- TlAgI2 (#140): HSE06 volume 35 Å³/atom; vs lab value: volume 33.30 Å³/atom (diffraction)